[PBEsol] Ti₂Nb₂CN (space group P3m1, trigonal): cell volume per atom = 13.0 Å³/atom
[r2SCAN+rVV10] SrCaZr2O6 (space group I-42m): directionally averaged hole effective mass (harmonic mean) = 1.061 m0
[HSE06] Pd₃Ni₃Ag₂AuSn₆ (space group R3, rhombohedral): formation enthalpy = -0.35 eV/atom
[MACE-MPA-0 (machine-learned potential)] Be₂STe (space group I-42d, tetragonal): compression modulus = 69 GPa
[PET-OMat-S (machine-learned potential)] Ni₄Al (space group I4/m, tetragonal): compression modulus = 187 GPa
[PET-OMat-S (machine-learned potential)] Co₂Mg₃ (space group P-3m1, trigonal) (remark: doubtful: the cell is unstable against strain in DFT): elastic modulus C11 = -9.07 GPa, elastic modulus C12 = 163.1 GPa, elastic modulus C13 = 29.20 GPa, elastic modulus C33 = 95.60 GPa, elastic modulus C44 = 6.55 GPa
[SevenNet-l3i5 (machine-learned potential)] RbCo3O6 (space group C2/m): lowest zone-center optical phonon frequency (negative if imaginary) = 38.01 cm^-1
[PET-OMat-S (machine-learned potential)] Fe₇Co₂Al₃ (space group C2/m, monoclinic) (remark: without LO-TO splitting): highest Γ-point phonon frequency = 371 cm^-1
[PBEsol] FeZn₂InN (space group P4/mmm, tetragonal) (remark: not the ground state): cell volume per atom = 13.7 Å³/atom
[r²SCAN] SnSi₄ (space group I-4m2, tetragonal), (001) plane strained biaxially by +1%: strain perpendicular to the (001) plane = -0.778 %
[PBEsol] AlPt₂Cu₅ (space group C2/m, monoclinic): near-Fermi-level density of states (DOS, window half-width ≈ 0.2 eV) = 0.325 states/eV per atom
[PET-OMat-S (machine-learned potential)] Pt₈Cu (space group I4/mmm, tetragonal): formation enthalpy = -0.05 eV/atom
[r2SCAN+D3(BJ)] C₂N₂Se₃ (space group Pnma, orthorhombic), under 3 GPa: unit-cell edge length a = 9.525 Å, b-axis length = 12.80 Å, lattice parameter c = 4.185 Å, theoretical density = 3.761 g/cm^3, average nearest-neighbor distance = 1.520 Å, smallest first-neighbour distance of selenium = 1.824 Å [measured: C2N2Se3 (Pnma): a = 10.054, b = 13.332, c = 4.454 Å (125 K, diffraction, on the paper's own axes)]
[LAK] ScInAlN₃ (space group P3m1, trigonal): directionally averaged hole effective mass (harmonic mean) = 0.627 m0
[r²SCAN] Ag₉Cu (space group C2/m, monoclinic), ε = +2% along [001], all other strain components zero: average nearest-neighbor distance = 2.821 Å, smallest first-neighbour distance of silver = 2.777 Å, longest Ag–neighbour distance in the first coordination sphere = 3.097 Å
[PET-OMat-S (machine-learned potential)] NiAg₅In₄ (space group C2/m, monoclinic): lowest zone-center optical phonon frequency (negative if imaginary) = 29.41 cm^-1
[MS-PBEl] Ni₃B₂ (space group Immm, orthorhombic) (remark: doubtful: it includes the strain energy of another functional's geometry): formation enthalpy = -0.21 eV/atom
[HSE06] TaVP2O10 (space group P4mm), at 4 GPa: theoretical lowest direct bandgap = 3.193 eV, optical transition energy (median) = 9.354 eV
[r²SCAN] SrPbGeSe₄ (space group Ama2, orthorhombic), strained +1.2% in shear between [100] and [010]: average nearest-neighbor distance = 2.547 Å, smallest first-neighbour distance of selenium = 2.364 Å, longest Se–neighbour distance in the first coordination sphere = 2.377 Å
[PBEsol] TiMoTaC3 (space group C2/c): 589 nm reflectivity = 40.82 %, refractive index at 589 nm = 2.763, optical constant k at λ = 589 nm = 2.125, refractive index at 193 nm = 1.980, optical constant k at λ = 193 nm = 2.386
[PBEsol] MnCoTiSi₂ (space group I-4m2, tetragonal): cell volume per atom = 12.9 Å³/atom
[MACE-MPA-0 (machine-learned potential)] Ba₂CuB₂O₆ (space group R-3m, rhombohedral): lowest zone-center optical phonon frequency (negative if imaginary) = -28.10 cm^-1
[r²SCAN] Cd₃ZnSeTe₃ (space group P3m1, trigonal): θD from elastic constants = 178.3 K
[HSE06] Cu3CS4 (space group I-42m), -0.5% uniaxial strain along [001] (remark: doubtful: the average over energy may be far from the value at the Fermi level itself, and can even change the other way): near-Fermi-level density of states (DOS, window half-width ≈ 0.2 eV) = 0.559 states/eV per atom